Computed values

compound & symmetry & system & functional & remark & result & lab value \\
\hline
an extra Zr atom in amorphous InGaZnO4 & - & charge +4, mean over cells & PBEsol on r2SCAN geometries & not checked against measurements; a learned potential made the glass; a lower path may be missing & barrier to migrate 10 Å from its lowest site 3.73 eV & - \\
SiHMe3 adsorbed on Si(111), with one CH3 on each top Si atom & - & non-dissociative adsorption, θ = 0.87 nm⁻² & rev-vdW-DF2//r2SCAN+rVV10 & not checked against measurements & adsorption energy (negative if bound) -0.26 eV & - \\
rhodium monosilicide & P213 & B20 type & DFT (r2SCAN) & - & lattice constant a 4.682 Å & a = 4.675 Å \\
aqueous-phase Si–N bond breaking by HF in silicon nitride modeled by the Si(NHSiH3)2(NH2)-NHSiH3 cluster & - & 3 additional explicit water molecules, 1 M etchant, associative mechanism & PBE0-D3(BJ)/SMD//B3LYP-D4 & this method missed its lab check & Gibbs energy of the second intermediate relative to the separated reactants (adduct, 25 °C) 27.5 kJ/mol; Gibbs energy of the third transition state relative to the separated reactants (H transfer, 25 °C) 29.4 kJ/mol; Gibbs energy of the third intermediate relative to the separated reactants (adduct, 25 °C) -4.9 kJ/mol & - \\
cyclo[C(CH3)CH2CH2CH2CH]* → cyclo[C(CH3)CH2CH2CHCH]* + H* on Hf/N-terminated HfN(100) & - & - & rev-vdW-DF2 & - & C-H distance in the transition state (breaking bond) 1.67 Å; magnitude of the transition state's imaginary frequency (rigid slab) 806 cm-1; net Bader charge on the adsorbate in the transition state -1.15 e; zero-point correction to the forward barrier -0.14 eV & - \\
Ag_i in a-C:H with 36 at.% H & - & q = 0, mean over supercells & PBEsol on r2SCAN geometries & not checked against measurements; the glass is a bond-switching model; charge or spin leaves the guest in some cells; an electronic state is unsure; may be too low, as a lower state was found; a lower path may be missing & barrier to migrate 10 Å from its lowest site 1.15 eV & - \\
hydroxylated monoclinic ZrO2(-111) surface bearing 4.5 bridging OH per nm² & - & reaction O-Zr(OtBu)3* + H2O → O-Zr(OH)(OtBu)2* + tBuOH (co-reactant's ligand exchange; following O-H* + Zr(OtBu)4 → O-Zr(OtBu)3* + tBuOH; the grafted Zr is bonded to two O of the surface), 1.33 nm² surface cell & RPBE//r2SCAN+rVV10 & r2SCAN+rVV10 missed its lab check on barriers; a higher saddle may lie on the way; the barrier may be largely the molecule's release from another site & activation barrier (from the adsorbed state) 0.78 eV; transition-state energy (relative to the separated reactants) 0.29 eV; reverse barrier (from the adsorbed products) 0.36 eV; overall barrier (largest rise from any state to a later one, desorption included) 0.78 eV & - \\
OH-terminated α-cristobalite SiO2(101) bearing 4.9 single Si–OH groups per square nanometer & - & O atom (in C3H9O4Si; bonded to O and Si) of the adsorbed product of the step O-SiMe2(OMe)* + O3 → O-SiMe(OMe)(OOOMe)* (earlier: SiMe2(OMe)2 binds at O-H and loses OMe as MeOH), surface coverage 0.61 nm⁻² & PBEsol ΔSCF on r2SCAN+rVV10 geometries & its lab check passed, but had no case like this; the product may have lower forms; less sure, as electrons probably drifted into a level that the hole pulls down & core-level O 1s binding energy (from the vacuum level of the adsorbate-free surface, calibrated to one measured line) 538.85 eV; core-level O 1s binding-energy shift (relative to the substrate's own line) 0.91 eV & - \\
indium monoantimonide-I & - & point defect Pd_In & DD-RSH-CAM & a further charge may be stable; this method missed its lab check & only stable charge 0.00 e & - \\
Si22C22O33H66 supercell representing low-k OSG (SiCOH) with one terminal methyl per Si & - & reaction Si-O + H2S → Si-SH + H-O of one molecule with one Si-O bond, site selected for a low-energy activated complex, Si–O distance 1.63 Å, first shell of 3 O and 1 C for the attacked Si and 2 Si for the leaving O, Si–O–Si = 132° & r2SCAN+rVV10 & the glass is a bond-switching model & zero-point correction to the energy of the molecule beside the bond before it reacts (relative to the free gas and the empty glass) 0.06 eV; zero-point correction to the reaction energy (from the free gas and the empty glass) 0.13 eV & - \\
Pd/Pd(2 ML)/W(110) (single adatom, pseudomorphic film) & - & - & r2SCAN+rVV10 & the added element's arrangement is assumed & distance to the nearest Pd atom (at its lowest site) 2.57 Å; height above the clean surface's outermost atom (at its lowest site) 1.69 Å; Bader charge (at its lowest site) 0.01 e; magnitude of its Hirshfeld spin moment (at its lowest site) 0.00 μB & - \\
corundum (aluminum(III) oxide) & - & point defect Au_Al, net magnetization 1 μB (q = -1), 0 μB (q = -2) & HISS & from an extrapolated curve; such barriers missed their lab check, and real ones can be far lower & classical capture barrier from the configuration-coordinate curves (hole capture at charge -2) 2.31 eV & - \\
additional He atom in a-Ta2N & - & mean over cells, most stable site half filled in equilibrium with ideal He gas & PBEsol on rescaled r2SCAN geometries & not checked against measurements; a cell of the glass isn't fully settled; a most stable site has a host atom moved to another place, and a lower one may have been missed; a learned potential made the glass & log10 of the gas pressure in bar (25 °C) 29.0; log10 of the gas pressure in bar (100 °C) 24.4; log10 of the gas pressure in bar (400 °C) 16.2 & - \\
[Te(C2HO4)(OH)3] dissolved in water & - & seesaw, singlet, ligand bound by 1 carboxyl O, protonated at carboxyl O; ligand, in any protonation state: oxalate & B3LYP-D4/C-PCM with no outer waters & - & bond length from Te to the ligand's carboxyl O 2.370 Å; shortest bond length from Te to hydroxide 1.943 Å; longest bond length from Te to hydroxide 1.976 Å & - \\
bare Rh(111) slab & - & C atom (in CH3; bonded to 3 H, and to 2 Rh of the surface) of the adsorbed product of the step AlMe3 → AlMe2* + Me*, surface coverage 1.01 nm⁻² & r2SCAN ΔSCF on r2SCAN+rVV10 geometries & not checked against measurements; the product may have lower forms & core-level C 1s binding-energy shift (relative to C bonded to 3 H and Al in gaseous AlMe3, after adding the adsorbate-free surface's work function) -0.47 eV; initial-state part of the C 1s shift (relative to C bonded to 3 H and Al in gaseous AlMe3, after adding the adsorbate-free surface's work function) 2.85 eV; final-state (screening) part of the C 1s shift (relative to C bonded to 3 H and Al in gaseous AlMe3, after adding the adsorbate-free surface's work function) -3.32 eV & - \\
uncovered InP(110) & - & band of the Mo-Cl stretch of Cl bonded to Mo (one mode per cell) at the reacting site after the step MoO2Cl2 → MoO2Cl* + Cl*, 1.5 nm² supercell & DFT (PBEsol) & not checked against measurements; the product may have lower forms; rough, from few k-points & infrared intensity (per cell, summed over both in-plane directions) 4.7 km/mol & - \\
the gas-phase oxidative addition IrCl3 + H2O → IrH(OH)Cl3 & - & - & ωB97X-D3(BJ) & - & activation entropy at 298 K and 1 bar (from separated reactants, triplet path) -150.5 J/(mol K); zero-point contribution to the activation enthalpy (from separated reactants, triplet path) -2.0 kJ/mol & - \\
amorphous ternary oxide containing indium and gallium in a mole ratio of 1 to 1 & - & O atom (bonded to 2 In and 1 Ga; 3.07 Å from the defect) at an O vacancy (charge 0; the missing O was bonded to 3 In and 1 Ga; nearest metals Ga at 1.5 Å, In at 2.0 Å, In at 2.4 Å, In at 2.5 Å and Ga at 3.5 Å) & DFT (r2SCAN) & such values missed their lab check; a learned potential made the glass & quadrupole coupling C_Q of ¹⁷O 3.83 MHz; field-gradient asymmetry η 0.17 & - \\
vacant O site in amorphous In–Zn oxide (In:Zn = 1:2) & - & - & HSE06 (relaxed in HSE06) + transition-state theory with r2SCAN prefactors & a learned potential made the glass; not checked against measurements & standard deviation over samples of the activation energy of the defect's diffusivity (charge +2, 100 to 400 °C) 0.14 eV & - \\
amorphous ternary oxide containing indium and gallium in a mole ratio of 1 to 5 & - & Ga atom (bonded to 5 O; 3.86 Å from the defect) at an O vacancy holding two H (charge 0; as two H on metals; the missing O was bonded to 3 Ga; nearest metals Ga at 1.9 Å, Ga at 1.9 Å, Ga at 2.1 Å, Ga at 3.1 Å and Ga at 3.6 Å) & DFT (r2SCAN) & such values missed their lab check; a learned potential made the glass & quadrupole coupling C_Q of ⁷¹Ga -16.5 MHz; field-gradient asymmetry η 0.39 & - \\
amorphous In-Ga oxide (In:Ga = 3:1) & - & O atom (bonded to 3 In and 1 Ga at 2.10 to 2.28 Å), defect-free, quenched sample 5 & DFT (r2SCAN) & such values missed their lab check; a learned potential made the glass; the sign means little, as η is near 1 & quadrupole coupling C_Q of ¹⁷O -3.24 MHz; field-gradient asymmetry η 0.99 & - \\
fluorinated monoclinic HfO2(-111), with 18.3 F per nm² & - & surface Hf atom (bonded to 4 F and 4 O; 2.2 Å below the adsorbate-free surface's top heavy atom) beside reacted AlHMe2 (split into CH3Al (on F) and CH4 (with no bond to the surface)), coverage 0.76 per nm² & r2SCAN ΔSCF on r2SCAN+rVV10 geometries & its lab check passed, but had no case like this; the surface is metastable, as it has a lower form; its calibration, in a metal, may not carry over; other products may be lower; less sure, as electrons probably drifted into a level that the hole pulls down; less sure for a transition metal in a compound & core-level Hf 4f7/2 binding energy (from the vacuum level of the adsorbate-free surface, calibrated to one measured line) 24.88 eV & - \\
gas-phase protolysis Cu(dmap)2 + (CH3)2NNH2 → Cu(CH3N(CH3)NH)(dmap) + Hdmap & - & Hdmap: 1-dimethylamino-2-propanol, dmap: 1-dimethylamino-2-propoxide & r2SCAN-D4//ωB97X-D3(BJ) & the same calculation in ωB97M-V missed its lab check on transition metals' reaction enthalpies & reaction enthalpy at 298 K 77.9 kJ/mol & - \\
bare ruthenium (0001) substrate & - & band of the umbrella of CH3 bonded to N (mixed with the antisymmetric deformation of CH3 bonded to Si; 2 modes per cell) at the reacting site after the step SiMe3* → SiMe2* + Me* (earlier: SiMe3(NMe2) dissociates at its bond to NMe2), 1.0 nm² supercell & DFT (PBEsol) & such values missed their lab check in r2SCAN+rVV10; the product may have lower forms & harmonic wavenumber (intensity-weighted mean) 1377 cm-1 & - \\
elemental tantalum & P42/mnm & point defect Ir_Ta, most stable of the symmetry-inequivalent sites & PBEsol on r2SCAN geometries & not checked against measurements & solution energy (against bulk Ir) -1.92 eV & - \\
cubic gallium monoarsenide & - & nearest-neighbor O_As–H_i pair, μ_tot(q = +1) = 1 μB, μ_tot(q = 0) = 0 μB, q = 0 in a metastable atomic configuration & HISS & one charge is never the lowest (negative U); it has rearranged away from the named sites; this method missed its lab check & transition level above valence band (+1/0) 0.77 eV; transition level below conduction band (+1/0) 0.95 eV & - \\
(111)-oriented bixbyite In2O3 with a hydroxylated surface (bridging OH: 3.4 nm⁻²) & - & band of the antisymmetric Si-C stretch of CH3 bonded to Si (mixed with the rock of CH3 bonded to Si; one mode per cell) at the reacting site after the step O-H* + SiMe3(NMe2) → O-SiMe3* + HNMe2, 1.8 nm² supercell & r2SCAN+rVV10 & not checked against measurements; noisy force constants; the product may have lower forms & infrared intensity (per cell, field normal to the surface) 0.0 km/mol & - \\
aqueous peroxyacetic-acid/HF oxidation of the Ge-Si bond in Ge(OH)3-SiH3 (a SiGe cluster model) & - & 3 extra waters included explicitly, relative to the preassociated etchant at 1 M, multistep oxidation path & ωB97M-V/SMD//B3LYP-D4 & this method missed its lab check; ωB97M-V's barriers for Ge and SiGe are far above those from measured etch rates & gas-phase electronic part of the Gibbs energy barrier at 25 °C 17.3 kJ/mol; continuum solvation part of the Gibbs energy barrier at 25 °C 64.8 kJ/mol; zero-point part of the Gibbs energy barrier at 25 °C -9.0 kJ/mol; thermal enthalpy part of the Gibbs energy barrier at 25 °C -1.4 kJ/mol; entropic (-TΔS) part of the Gibbs energy barrier at 25 °C 3.7 kJ/mol & - \\
sphalerite-type ZnO with Na and In occupying 4.17% and 4.17% of the cation sublattice, respectively & - & relaxed lattice parameters and positions (zero stress), one Zn44Na2In2O48 SQS, no configurational averaging & DFT (LDA) & not checked against measurements & energy relative to the wurtzite phase 25.6 meV per formula unit & - \\
gas-phase ion-pair formation e⁻ + ScCl2(OiPr) → ScCl2⁻ + OiPr⁺ (rearranged) + e⁻ & - & - & CCSD(T)//ωB97X-D3(BJ) & not checked against measurements; spin-contaminated & thermochemical threshold energy at 0 K 9.53 eV & - \\
Nb_3 cluster on monolayer MoSe2 & - & lowest-energy structure found, unreacted with the surface & r2SCAN+rVV10 & this method missed its lab check & binding energy per atom against isolated adatoms (positive if bound) 1.53 eV; energy per atom relative to the bulk metal 3.06 eV; binding energy per atom against free atoms (positive if bound) 3.70 eV & - \\
the reaction Si2H6* → SiH3SiH2* + H* on Si-terminated IrSi(011) (axes b < a < c) precovered with 8.9 Cl per nm² & - & 1.57 nm² cell & r2SCAN+rVV10//rev-vdW-DF2 & the same calculation in rev-vdW-DF2 missed its lab check on clean surfaces' barriers; it binds differently on the clean surface & energy of the transition state less that on the clean surface, both relative to the gas 0.74 eV & - \\